{"compound": "La3Bi7", "system": "(010) film, about 13 Å thick, with Sb for the outermost Bi", "method": "PBEsol", "mean nearest-neighbour distance [angstrom]": 3.361, "thickness t measured between outermost atomic centres [angstrom]": 10.26, "first-neighbor distance from a substitutional site to the film's host atoms [angstrom]": 3.432}
{"compound": "(100) SrRhGa₃ surface", "space_group": "I4mm, #107", "system": "10.8 Å film", "method": "HSE06", "remark": "doubtful: it includes the strain energy of another functional's geometry", "surface energy [J m⁻²]": 0.95}
{"compound": "Sb₃AsS₆", "system": "Se_{S} defect (site 4 of 6) in a sheet, 1 in 18", "method": "PET-OMat-S+D3(BJ) (machine-learned potential)", "ΔE_sub [eV]": 0.27}
{"compound": "(112̄0) Na₃LaCl₆ surface", "space_group": "R3̄, #148", "system": "10.5 Å film", "method": "r2SCAN", "ionization energy [eV]": 7.13}
{"compound": "K2YSbS4", "space_group": "P2/m", "system": "neutral Sb-on-S antisite (next to 2 Sb and 1 Y), 32-atom cell, from the pure elements", "method": "r2SCAN", "E_f [eV]": 2.99}
{"compound": "InGaS₂", "space_group": "P6₃mc, #186", "system": "2D sheet, 1 layer", "method": "r2SCAN+D3(BJ)", "cleaving energy [J m⁻²]": 0.27}
{"compound": "(001) rock salt chromium mononitride surface", "space_group": "Fm3̄m, #225", "system": "6.1 Å film", "method": "r2SCAN+rVV10", "remark": "not the ground state", "electronic density of states near the Fermi level (within about 0.2 eV) [states/eV per atom]": 0.731, "electron spin polarization in an energy window around EF [%]": 97.21, "maximum local spin moment [μB]": 3.087}
{"compound": "(001) Mg₂BN₂Br surface", "space_group": "C2/c, #15", "system": "12.2 Å film", "method": "PET-MAD-S 1.6 (machine-learned potential)", "surface energy [J m⁻²]": 0.56}
{"compound": "M'-YTaO4", "space_group": "P2/c", "system": "Ir substituting for Ta, 1 in 4", "method": "HSE06", "computed largest gap near EF [eV]": 1.759, "computed energy separation between the highest filled and lowest empty states [eV]": 1.551, "total spin moment ms of the cell [μB]": 2, "maximum local spin moment [μB]": 0.938, "measured": "YTaO4 (P2/c): optical gap 5.1 eV (at an unstated temperature, from absorption and luminescence, on a powder)"}
{"compound": "Zr2Ti2CrN5", "space_group": "I4/mmm", "system": "neutral N vacancy (next to 1 Cr, 1 Ti and 4 Zr), 50-atom cell", "method": "r2SCAN", "electronic density of states near the Fermi level (within about 0.4 eV) [states/eV per atom]": 0.369, "electron spin polarization in an energy window around EF [%]": 5.91, "total spin moment ms of the cell [μB]": 14.85, "maximum local spin moment [μB]": 2.845}
{"compound": "(100) LaPt₂Zn₂ surface", "space_group": "I4/mmm, #139", "system": "6.0 Å film", "method": "HISS", "computed bandgap [eV]": 0.00}
{"compound": "(100) Rb₃AuI₂ surface", "space_group": "I4/mmm, #139", "system": "7.6 Å film", "method": "HSE06", "EA [eV]": 1.82}
{"compound": "CoPt₄Cu₃", "space_group": "P1, #1", "method": "EAM (force field)", "volume [A^3/atom]": 13.1}
{"compound": "copper indium ditelluride", "space_group": "Pmn2₁, #31", "system": "Mg_{Cu} defect, 1 in 8", "method": "HSE06", "remark": "doubtful", "ΔE_sub [eV]": -0.56}
{"compound": "Hf2MoPd", "space_group": "P4/mmm", "system": "(110) surface, 7.0 Å film", "method": "vdW-DF-cx", "computed bandgap [eV]": 0.00}
{"compound": "Y₄GeBi₂Te", "space_group": "P2/m, #10", "system": "I_{Te} defect, 1 in 4", "method": "PET-MAD-S 1.6 (machine-learned potential)", "ΔE_sub [eV]": 0.82}
{"compound": "Hf6InGaN", "space_group": "F-43m", "method": "LDA", "volume [A^3/atom]": 18.0}
{"compound": "(110) LaSc₂Al₃ surface", "space_group": "P4/mmm, #123", "system": "7.3 Å film", "method": "r2SCAN+SOC", "vacuum work function [eV]": 3.58}
{"compound": "GaIn₄BP₆", "space_group": "Cm, #8", "method": "r2SCAN", "CBM effective mass [m_e]": 0.43}
{"compound": "HgAl₂Te₂Se₂", "space_group": "P1, #1", "method": "HSE06", "CBM effective mass [m_e]": 0.18}
{"compound": "(112̄0) Sc₄ZnC₂Bi surface", "space_group": "P6̄m2, #187", "system": "8.4 Å film", "method": "TASK", "computed bandgap [eV]": 0.00}
{"compound": "(112̄0) Li₂CaAg₂As₂ surface", "space_group": "R3̄m, #166", "system": "11.0 Å film", "method": "PBEsol", "computed bandgap [eV]": 0.00}
{"compound": "(101̄1) ThCd₂ surface", "space_group": "P6/mmm, #191", "system": "13.3 Å film", "method": "HSE06", "remark": "doubtful", "electronic density of states near the Fermi level (within about 0.2 eV) [states/eV per atom]": 0.581}
{"compound": "ZrW2Cr2MoN6", "space_group": "P312", "method": "PBEsol", "volume [A^3/atom]": 9.7}